DFT results

| Crystal | Symmetry | System | measured | Method | Remark | Result |
|---|---|---|---|---|---|---|
| monoclinic AlFeBi2O6 | C2/m | - | - | TPSS | - | density of states N(E) averaged over approximately E_F ± 0.2 eV 0.277 states/eV per atom; near-E_F spin polarization -60.42 % |
| rhombohedral Hg3CdMg2O6 | R3 | (0001) plane strained biaxially by -1% | - | HSE06+D3(BJ) | - | calculated electronic band gap 0.76 eV |
| rhombohedral Zn3Mg2O5 | R3m | - | - | SevenNet-0 (machine-learned potential) | without LO-TO splitting | highest Γ-point phonon frequency 613 1/cm |
| tetragonal Al5V2 | P4/mbm | +1% axial strain in the [100] direction | - | MACE-MPA-0 (machine-learned potential) | - | strain energy E_s 1.004 meV per atom; uniaxial stress (+ tensile, − compressive) 2.036 GPa |
| S | Pbam | at 4.5 GPa | - | PW91 | doubtful: it includes the strain energy of another functional's geometry | enthalpy relative to the P3221 phase 189.1 meV per atom |
| α-MgH2 | P42/mnm | - | volume = 10.27 Å³/atom (diffraction) | PET-MAD-S 1.6 (machine-learned potential) | - | volume 10.0 Å³/atom |
| CdZn2S3 | P3m1 | +1.6% biaxial strain in the (0001) plane, other dimensions held | - | DFT-PBEsol | - | hole effective mass (harmonic mean over directions) 0.434 m_e; strain energy E_s 4.569 meV per atom; direction-averaged in-plane stress σ_ip (positive for tension) 2.381 GPa |
| Co2Ni | P4/nmm | - | - | MACE-MPA-0 (machine-learned potential) | - | E_f 0.00 eV per atom |
| orthorhombic Zn3Cd2MgO6 | C222 | (010) plane strained biaxially by -0.5% | - | DFT-PBE | - | volume 13.7 Å³/atom |
| VZr2F11 | Ibam | - | - | PBE+U | - | highest spin magnetic moment among all atomic sites 1.890 μ_B |
| Sn9Si3O16 | C222 | +3% biaxial strain in the (001) plane, other dimensions held | - | DFT-PBEsol | - | calculated minimum direct band gap 1.607 eV |
| zinc-blende SiGe | F-43m | - | Si0.5Ge0.5 (alloy, amorphous): optical gap = 1.45 eV (film, hydrogenated a-Si,Ge:H, about 50 at.% Ge, glow discharge, Tauc plot) | hybrid DFT (HSE06) | - | calculated electronic band gap 1.31 eV |
| rhombohedral Al2CuIrSc4 | R-3m | - | - | SevenNet-0 (machine-learned potential) | - | lowest zone-center optical phonon frequency (negative if imaginary) 24.63 1/cm |
| monoclinic GaAlIn4Se3S3 | Cm | (001) plane strained biaxially by -2% | - | DFT (LDA) | - | average electron effective mass 0.25 m_e |
| zinc-blende CuCl | - | +4.5% axial strain in the [110] direction | unstrained CuCl (zincblende, F-43m): band gap = 3.4 eV | DFT-PBEsol | - | calculated electronic band gap 0.50 eV |
| orthorhombic Ge3Si7 | Imm2 | (001) plane strained biaxially by -1.5% | - | DFT (r2SCAN) | - | volume 20.4 Å³/atom |
| rhombohedral Al2PAs | R3m | (0001) plane strained biaxially by +1.2% | - | DFT-PBEsol | - | lowest zone-center optical phonon frequency (negative if imaginary) 86.36 1/cm; average ε_∞ 8.968 |
| tetragonal SbO2F | P4/mmm | - | - | rSCAN | - | volume 14.5 Å³/atom |
| rock-salt LiCl | Fm-3m | (111) plane strained biaxially by +3% | unstrained LiCl (Fm-3m): volume = 17.00 Å³/atom (diffraction) | DFT-PBE | - | volume 18.0 Å³/atom |
| TaNbCN | Pmm2 | +2.4% biaxial strain in the (010) plane | - | DFT (r2SCAN) | - | density of states N(E) averaged over approximately E_F ± 0.2 eV 0.545 states/eV per atom; Fermi velocity averaged over the Fermi surface 3.638 10⁵ m/s; strain energy E_s 27.51 meV per atom; direction-averaged in-plane stress σ_ip (positive for tension) 15.67 GPa |
| rhombohedral Si2GeSn | R3m | (0001) plane strained biaxially by -3.6% | - | DFT-PBEsol | - | density of states N(E) averaged over approximately E_F ± 0.2 eV 0.176 states/eV per atom; Fermi velocity averaged over the Fermi surface 5.241 10⁵ m/s; strain energy E_s 29.50 meV per atom; direction-averaged in-plane stress σ_ip (positive for tension) -5.280 GPa |
| hexagonal MoWS2Te2 | P-6m2 | (0001) plane strained biaxially by +0.8% | - | rVV10 | - | calculated electronic band gap 0.00 eV |
| tetragonal Sr2NaSiI | P4mm | -1% axial strain in the [001] direction | - | DFT-PBEsol | - | strain energy E_s 0.431 meV per atom; uniaxial stress (+ tensile, − compressive) -0.269 GPa |
| tetragonal NbFeBa2O6 | P4/mmm | - | - | CHGNet 0.3.0 (machine-learned potential) | not the ground state | C44 57.84 GPa; VRH Poisson's ratio 0.293; polycrystalline longitudinal elastic wave velocity v_l 5.880 km s⁻¹; speed of sound (shear waves, polycrystal) 3.183 km s⁻¹; θ_D from elastic constants 438.6 K |
| orthorhombic AlSc4N5 | Immm | - | - | hybrid DFT (HSE06) | - | calculated electronic band gap 1.24 eV |
| rock-salt CsH | - | - | - | PET-OMAD-S (machine-learned potential) | - | polycrystalline longitudinal elastic wave velocity v_l 2.234 km s⁻¹; speed of sound (shear waves, polycrystal) 1.349 km s⁻¹; θ_D from elastic constants 142.0 K |
| monoclinic Al2GaInSe6 | Cm | - | - | vdW-DF-cx | - | average electron effective mass 0.15 m_e |
| orthorhombic MnV2O3F3 | Pmn21 | - | - | PBE+U | - | magnetic moment 0.89 μ_B/atom |
| hexagonal GaInSSe | P-6m2 | -3% axial strain in the [0001] direction | - | PBE+D3(BJ) | - | volume 24.8 Å³/atom |
| tetragonal BiScMg2O6 | P4/mmm | - | - | MACE-MPA-0 (machine-learned potential) | without LO-TO splitting | highest Γ-point phonon frequency 765 1/cm |
| monoclinic Nb3ZrC2N2 | Pm | - | - | DFT (r2SCAN) | - | volume 11.6 Å³/atom |
| trigonal ZnCdS2 | P3m1 | -0.75% axial strain in the [1-100] direction | - | HSE06@PBE | - | calculated minimum direct band gap 2.250 eV |